[PBEsol] EuCoGe3 (space group I4mm) (remark: without LO-TO splitting): highest zone-center phonon = 304 cm-1
[r2SCAN] GaAl2BAs4 (space group R3m) (remark: without LO-TO splitting): highest zone-center phonon = 642 cm-1
[rev-vdW-DF2] SnSH2 (space group Cm) (remark: without LO-TO splitting): highest zone-center phonon = 4253 cm-1
[MACE-MPA-0 (machine-learned potential)] Pt3ZnGa2 (space group P4/mmm) (remark: without LO-TO splitting): highest zone-center phonon = 181 cm-1
[HSE06] CoPtF6 (space group R-3), +1.6% biaxial strain in (10-10), no Poisson relaxation (remark: without LO-TO splitting): highest zone-center phonon = 625 cm-1
[PBEsol] InGe2NbO8 (space group I-4m2) (remark: without LO-TO splitting): highest zone-center phonon = 880 cm-1
[HSE06] MoZn2Ga (space group P4/mmm) (remark: without LO-TO splitting): highest zone-center phonon = 243 cm-1
[PBEsol] silver aluminum selenide (space group P-4m2), ε_biax = +0.75% in the (001) plane (remark: without LO-TO splitting): highest zone-center phonon = 380 cm-1
[vdW-DF2] K2MgPbTe4 (space group I-42m) (remark: without LO-TO splitting): highest zone-center phonon = 213 cm-1
[LDA] rhombohedral graphite (C) (space group R-3m), at 1.5 GPa (remark: doubtful: the k-mesh, or the interpolation on it, may be too coarse; without LO-TO splitting): highest zone-center phonon = 1628 cm-1 [observed: C (diamond, Fd-3m) at ambient pressure: highest zone-centre phonon = 1331 cm⁻¹ (Raman)]
[PBEsol] wurtzite boron phosphide (space group P63mc), ε_[0001] = -1.6%, uniaxial (remark: without LO-TO splitting): highest zone-center phonon = 820 cm-1 [observed: unstrained BP (zinc blende, F-43m): highest zone-centre phonon = 794 cm⁻¹ (300 K, Raman scattering)]
[PBEsol] RbCdBiF6 (space group P312), cell parameters taken from RbHgBiF6 (remark: without LO-TO splitting): highest zone-center phonon = 410 cm-1
[PBEsol] SrGa5 (space group P6/mmm) (remark: without LO-TO splitting): highest zone-center phonon = 182 cm-1
[PET-OMAD-S (machine-learned potential)] Ta4Au (space group I4/m), +2% biaxial strain in the (110) plane (remark: without LO-TO splitting): highest zone-center phonon = 165 cm-1
[PET-OMat-S (machine-learned potential)] MgCo5 (space group P-62m) (remark: without LO-TO splitting): highest zone-center phonon = 355 cm-1
[PBEsol] Zn3Sc2O6 (space group R3m) (remark: without LO-TO splitting): highest zone-center phonon = 695 cm-1
[LDA] ruthenium tetroxide (space group I-42m) (remark: without LO-TO splitting): highest zone-center phonon = 966 cm-1
[MACE-MPA-0+D3(BJ) (machine-learned potential)] InGa3P3As (space group Amm2), ε_[001] = -0.5%, uniaxial (remark: without LO-TO splitting): highest zone-center phonon = 362 cm-1
[r2SCAN] Na3HgF6 (space group R3), at 8 GPa (remark: without LO-TO splitting): highest zone-center phonon = 458 cm-1
[GFN1-xTB (tight binding)] δ′-Ti2N (space group I41/amd), -3% biaxial strain in the (100) plane, other dimensions held (remark: without LO-TO splitting): highest zone-center phonon = 411 cm-1
[r2SCAN] CsScS2 (space group P63/mmc) (remark: without LO-TO splitting): highest zone-center phonon = 363 cm-1
[HSE06] PdPtH6 (space group R-3) (remark: without LO-TO splitting): highest zone-center phonon = 2109 cm-1
[PBEsol] Ge3Si6C (space group Cm) (remark: without LO-TO splitting): highest zone-center phonon = 632 cm-1
[PBEsol] MnP-type palladium monosilicide (remark: without LO-TO splitting): highest zone-center phonon = 383 cm-1